Simulation summary

Al5 As2 P3 [I-4m2] | PET-OMat-S+D3(BJ) (machine-learned potential) | modulus of rigidity (Hill average) 43.62 GPa | VRH Young's modulus 111.2 GPa | elastic modulus C11 149.6 GPa | elastic modulus C12 34.97 GPa | elastic modulus C13 63.08 GPa | elastic modulus C33 119.8 GPa
Br2 K1 Tl1 [P-3m1] | MACE-MPA-0 (machine-learned potential) | modulus of rigidity (Hill average) 6.08 GPa | VRH Young's modulus 16.60 GPa | elastic modulus C11 26.39 GPa | elastic modulus C12 20.08 GPa | elastic modulus C13 14.93 GPa | elastic modulus C33 31.64 GPa
Nb1 P1 [P-6m2], on the lattice of MoP | PET-OMat-S (machine-learned potential) | modulus of rigidity (Hill average) 134.7 GPa | VRH Young's modulus 347.9 GPa | elastic modulus C11 340.6 GPa | elastic modulus C12 190.3 GPa | elastic modulus C13 242.7 GPa | elastic modulus C33 598.1 GPa
wurtzite InN [P63mc] | GGA-PBE (remark: doubtful) | modulus of rigidity (Hill average) 51.57 GPa | VRH Young's modulus 135.5 GPa | elastic modulus C11 197.3 GPa | elastic modulus C12 94.30 GPa | elastic modulus C13 75.84 GPa | elastic modulus C33 204.7 GPa [experimental value: C12 = 104 GPa (298 K); InN (P63mc): C11 = 225 GPa (film, grazing-incidence inelastic x-ray scattering), C13 = 108 GPa (film, grazing-incidence inelastic x-ray scattering), C33 = 265 GPa (film, grazing-incidence inelastic x-ray scattering)]
Co1 Ni1 Pt1 Ru1 [Pmmm] | MACE-MPA-0 (machine-learned potential) | modulus of rigidity (Hill average) 118.1 GPa | VRH Young's modulus 305.5 GPa | Poisson's ratio (Voigt–Reuss–Hill average) 0.293 | longitudinal sound velocity v_l (polycrystalline) 5.527 km/s | transverse elastic wave velocity in the polycrystal 2.989 km/s | θ_D from the mean sound velocity 422.4 K
Co2 Hf1 Pd1 Si4 [Pm] | SevenNet-0 (machine-learned potential) | modulus of rigidity (Hill average) 43.78 GPa | VRH Young's modulus 119.4 GPa | Poisson's ratio (Voigt–Reuss–Hill average) 0.363 | longitudinal sound velocity v_l (polycrystalline) 5.142 km/s | transverse elastic wave velocity in the polycrystal 2.383 km/s | θ_D from the mean sound velocity 332.6 K
Ge1 O2 [R32] | rigid-ion Morse (force field) | modulus of rigidity (Hill average) 16.03 GPa | VRH Young's modulus 43.53 GPa | elastic modulus C11 51.13 GPa | elastic modulus C12 29.00 GPa | elastic modulus C13 64.70 GPa | elastic modulus C33 190.9 GPa [experimental value: Ge1 O2 (amorphous): shear modulus = 18 GPa; Ge1 O2 (amorphous, vitreous): Young's modulus = 45 GPa (77 K)]
LaFePtGa2 [I-4m2] | MACE-MPA-0 (machine-learned potential) | modulus of rigidity (Hill average) 28.46 GPa | VRH Young's modulus 76.25 GPa | elastic modulus C11 118.2 GPa | elastic modulus C12 41.75 GPa | elastic modulus C13 72.12 GPa | elastic modulus C33 108.7 GPa
Pb1 Se5 Sn4 [I4/mmm] | GGA-PBEsol | modulus of rigidity (Hill average) 30.97 GPa | VRH Young's modulus 78.45 GPa | elastic modulus C11 96.38 GPa | elastic modulus C12 60.19 GPa | elastic modulus C13 11.46 GPa | elastic modulus C33 144.5 GPa
tetragonal PbTiO3 [P4mm] | GGA-PBEsol | modulus of rigidity (Hill average) 46.69 GPa | VRH Young's modulus 117.5 GPa | energy relative to the R3m phase -4.76 meV atom⁻¹ | Poisson's ratio (Voigt–Reuss–Hill average) 0.259 | longitudinal sound velocity v_l (polycrystalline) 4.235 km/s | transverse elastic wave velocity in the polycrystal 2.416 km/s [experimental value: Young's modulus = 81 GPa (298 K), Poisson's ratio = 0.2 (perovskite, ceramic, approximate)]
Co3Pd [P-6m2] | EAM (force field) | modulus of rigidity (Hill average) 56.90 GPa | VRH Young's modulus 154.2 GPa | elastic modulus C11 258.7 GPa | elastic modulus C12 157.5 GPa | elastic modulus C13 121.4 GPa | elastic modulus C33 282.0 GPa
rock-salt LiBr [Fm-3m] | MACE-MPA-0 (machine-learned potential) | modulus of rigidity (Hill average) 15.99 GPa | VRH Young's modulus 39.84 GPa | elastic modulus C11 42.17 GPa | elastic modulus C12 18.05 GPa | elastic modulus C44 19.32 GPa | Poisson's ratio (Voigt–Reuss–Hill average) 0.245 [experimental value: shear modulus = 15.06 GPa (rock salt, 295 K, Hill average of single-crystal elastic constants, ultrasonic pulse), Young's modulus = 37.67 GPa (NaCl structure, polycrystal, 298 K, Voigt-Reuss-Hill average of single-crystal constants, from single-crystal elastic constants), C11 = 39.4 GPa (single crystal, 298 K), C12 = 18.7 GPa (295 K), C44 = 19.1 GPa (single crystal, 298 K), Poisson's ratio = 0.253 (rock salt, 295 K, Hill average of single-crystal elastic constants, ultrasonic pulse)]
Be2 Ca1 N2 [P-3m1] | PET-MAD-S 1.6 (machine-learned potential) | modulus of rigidity (Hill average) 143.5 GPa | VRH Young's modulus 330.5 GPa | elastic modulus C11 307.4 GPa | elastic modulus C12 54.88 GPa | elastic modulus C13 71.88 GPa | elastic modulus C33 433.1 GPa
HfSn3S7Se [Pm] | optB88-vdW | modulus of rigidity (Hill average) 19.63 GPa | VRH Young's modulus 49.30 GPa | Poisson's ratio (Voigt–Reuss–Hill average) 0.256
Ga1 Ge1 [F-43m], on the lattice of SnGe | MACE-MPA-0 (machine-learned potential) | modulus of rigidity (Hill average) 15.15 GPa | VRH Young's modulus 36.62 GPa | elastic modulus C11 33.01 GPa | elastic modulus C12 14.88 GPa | elastic modulus C44 21.38 GPa
zinc-blende ZnS [F-43m] | PET-OMAD-S+D3(BJ) (machine-learned potential) | modulus of rigidity (Hill average) 33.04 GPa | VRH Young's modulus 87.31 GPa | elastic modulus C11 107.3 GPa | elastic modulus C12 68.49 GPa | elastic modulus C44 47.20 GPa [experimental value: shear modulus = 33 GPa (cubic, 293 K, polycrystal average from single-crystal data), Young's modulus = 87.6 GPa, C11 = 102 GPa (cubic), C12 = 65.3 GPa (single crystal, 300 K), C44 = 44.83 GPa (zinc blende)]
GeSn5N8 [I-4] | GGA-PBE | modulus of rigidity (Hill average) 46.44 GPa | VRH Young's modulus 118.8 GPa | elastic modulus C11 114.6 GPa | elastic modulus C12 83.44 GPa | elastic modulus C13 69.21 GPa
Hg4 Se3 Te1 [Pmm2] | PET-MAD-S 1.6 (machine-learned potential) | modulus of rigidity (Hill average) 12.10 GPa | VRH Young's modulus 33.21 GPa | Poisson's ratio (Voigt–Reuss–Hill average) 0.373 | longitudinal sound velocity v_l (polycrystalline) 2.769 km/s | transverse elastic wave velocity in the polycrystal 1.248 km/s | θ_D from the mean sound velocity 133.1 K
Al1 In1 N2 [P3m1] | MACE-MPA-0 (machine-learned potential) | modulus of rigidity (Hill average) 64.30 GPa | VRH Young's modulus 168.2 GPa | elastic modulus C11 232.5 GPa | elastic modulus C12 101.8 GPa | elastic modulus C13 88.38 GPa | elastic modulus C33 296.8 GPa
zincite (ZnO) | GGA-PBE | modulus of rigidity (Hill average) 41.10 GPa | VRH Young's modulus 111.5 GPa | elastic modulus C11 188.4 GPa | elastic modulus C12 107.4 GPa | elastic modulus C13 93.77 GPa [experimental value: shear modulus = 44.3 GPa, Young's modulus = 123.5 GPa (polycrystal, 298 K), C11 = 207 GPa (wurtzite, 298 K), C12 = 121.1 GPa (single crystal), C13 = 106.1 GPa (hexagonal)]
WMo3S8 [P-6m2] | PET-OMat-S+D3(BJ) (machine-learned potential) | modulus of rigidity (Hill average) 36.82 GPa | VRH Young's modulus 91.34 GPa | elastic modulus C11 217.7 GPa | elastic modulus C12 53.45 GPa | elastic modulus C13 10.97 GPa | elastic modulus C33 59.02 GPa
As1 B2 In1 Sb2 [Imm2] | PET-OMat-S (machine-learned potential) | modulus of rigidity (Hill average) 47.40 GPa | VRH Young's modulus 117.3 GPa | Poisson's ratio (Voigt–Reuss–Hill average) 0.238 | empirical Vickers hardness estimate 7.157 GPa | longitudinal sound velocity v_l (polycrystalline) 4.841 km/s | transverse elastic wave velocity in the polycrystal 2.840 km/s
PdNi7Si8 [Cm] | MACE-MPA-0 (machine-learned potential) | modulus of rigidity (Hill average) 70.56 GPa | VRH Young's modulus 184.7 GPa | Poisson's ratio (Voigt–Reuss–Hill average) 0.308 | longitudinal sound velocity v_l (polycrystalline) 6.412 km/s | transverse elastic wave velocity in the polycrystal 3.374 km/s | θ_D from the mean sound velocity 485.0 K
Ag1 Al1 Pt1 Ru1 [F-43m] | PET-OMat-S (machine-learned potential) | modulus of rigidity (Hill average) 44.48 GPa | VRH Young's modulus 123.1 GPa | elastic modulus C11 203.3 GPa | elastic modulus C12 162.7 GPa | elastic modulus C44 74.75 GPa | Poisson's ratio (Voigt–Reuss–Hill average) 0.384